Computed values

Crystal	Functional	Mean atomic volume [Å³ per atom]	experimental value
Ruddlesden-Popper Sr3Fe2O7	r2SCAN+U	12	Sr3Fe2O7 (P4/mmm): volume 12.60 Å³/atom (diffraction)